First-principles data

Lu2Mn3B2P4 (Cmmm, No. 65) by DFT-PBE => lattice constant a 8.570 Å, lattice constant b 9.509 Å, lattice constant c 3.577 Å
Cd3GeO4 (Cm) by r2SCAN+rVV10 => density 7.215 g/cm³, mean distance to the nearest neighbour 2.083 Å, lattice constant a 4.613 Å, lattice constant b 4.466 Å, lattice constant c 10.76 Å, β of the conventional cell 100.4 °
Ti3AlN4 (Pm-3m, No. 221), lattice fixed to that of Sc3AlN4 by DFT-PBEsol => density of states within about 0.2 eV of the Fermi level 0.472 states/eV per atom, shear modulus (Hill average) 103.8 GPa, Young's modulus (Hill average) 250.1 GPa, elastic constant C11 231.5 GPa, elastic constant C12 96.00 GPa, elastic constant C44 138.1 GPa
ordered In0.5Al0.5P (P-4m2, No. 115) by hybrid DFT (HSE06) => computed smallest direct gap 2.347 eV [experiment: In0.5Al0.5P (alloy, F-43m): smallest direct gap = 2.69 eV (film, 5 K)]
Fe5Pd (P-3m1) by DFT-PBE => density 8.391 g/cm³, mean distance to the nearest neighbour 2.541 Å, lattice constant a 2.673 Å, lattice constant c 12.33 Å, mean distance from the Pd site to its 12 nearest neighbours 2.675 Å
Mg2ZnO3 (C2/m, No. 12), (001) in-plane biaxial strain of -2% by SevenNet-0 (machine-learned potential) => energy relative to the unstrained cell 7.117 meV/atom, mean in-plane stress, positive in tension -6.015 GPa
wurtzite GaAs, (0001) in-plane biaxial strain of +3% by DFT-PBE => computed band gap 0.00 eV [experiment: unstrained GaAs (cubic, F-43m): band gap = 1.42 eV (direct)]
VMoGe2Si2 (F222, No. 22), lattice fixed to that of TiMoGe2Si2 by DFT-PBE => density of states within about 0.2 eV of the Fermi level 0.615 states/eV per atom
HfSiO4 (Cmmm, No. 65), +2.4% biaxial (100) strain at constant perpendicular cell length by DFT (r2SCAN) => computed smallest direct gap 2.439 eV
Pb2GeSi (C2/m) by PET-OMAD-S (machine-learned potential) => volume 30.5 Å³/atom
PbIn9 (C2, No. 5) by DFT-PBEsol => mean distance from the In site to its 6 nearest neighbours 3.213 Å
MgS (F-43m, No. 216), ε_[111] = -0.75%, uniaxial by PBE+D3(BJ) => volume 22.2 Å³/atom [experiment: unstrained MgS (Fm-3m): volume = 17.61 Å³/atom (diffraction)]
YNbO4 (P21, No. 4) by DFT-PBEsol => shortest distance from Nb to its first shell of neighbours 1.922 Å, longest distance from Nb to its first shell of neighbours 2.175 Å
CuGaSiO4 (C2/m, No. 12) by DFT-PBEsol (remark: doubtful: the gap is so narrow that the bands may be inverted) => hole mass (harmonic mean over directions) 3.637 m_e
2H-SnS2, (0001) in-plane biaxial strain of -0.8% by r2SCAN+D3(BJ) => computed smallest direct gap 2.248 eV [experiment: unstrained SnS2 (P-3m1): smallest direct gap = 2.88 eV (optical measurement)]
InSbNi2O6 (R3, No. 146), (0001) in-plane biaxial strain of -1% by DFT-PBEsol => volume 10.8 Å³/atom
α-cristobalite SiO2 by DFT (r2SCAN) (remark: without LO-TO splitting) => highest zone-center phonon 1199 cm-1 [experiment: highest zone-centre phonon = 1196 cm⁻¹ (powder, infrared spectroscopy)]
CrN (I4/mmm) by WC => magnetic moment 0.00 μB/atom
PtNiCu2Al4 (Pmmm, No. 47), (001) in-plane biaxial strain of +1% by DFT-PBE => volume 13.5 Å³/atom
ordered Fe2Ga0.5Al0.5B2 (Cmmm, No. 65), FM ordering by DFT-PBEsol => density of states within about 0.2 eV of the Fermi level 0.421 states/eV per atom, spin polarisation near the Fermi level -4.84 %, largest spin moment on one atom 1.308 μB
cubic BaCl2 (Fm-3m, No. 225) by DFT (LDA) (remark: doubtful: it includes the strain energy of another functional's geometry) => energy relative to the P-62m structure 3.50 meV/atom
wurtzite SnC by PBE0 => computed smallest direct gap 2.297 eV
RuCu3 (P4/mmm), +3% shear strain between [110] and [001] by DFT-PBEsol => density of states within about 0.2 eV of the Fermi level 0.798 states/eV per atom, mean Fermi velocity 4.245 10⁵ m/s, energy relative to the unstrained cell 3.520 meV/atom, shear stress 3.147 GPa
SbAsF6 (Pm, No. 6), shear strain of +1.8% between the [100] and [010] directions by PBE+D3(BJ) => mean distance to the nearest neighbour 1.880 Å, shortest distance from F to its first shell of neighbours 1.784 Å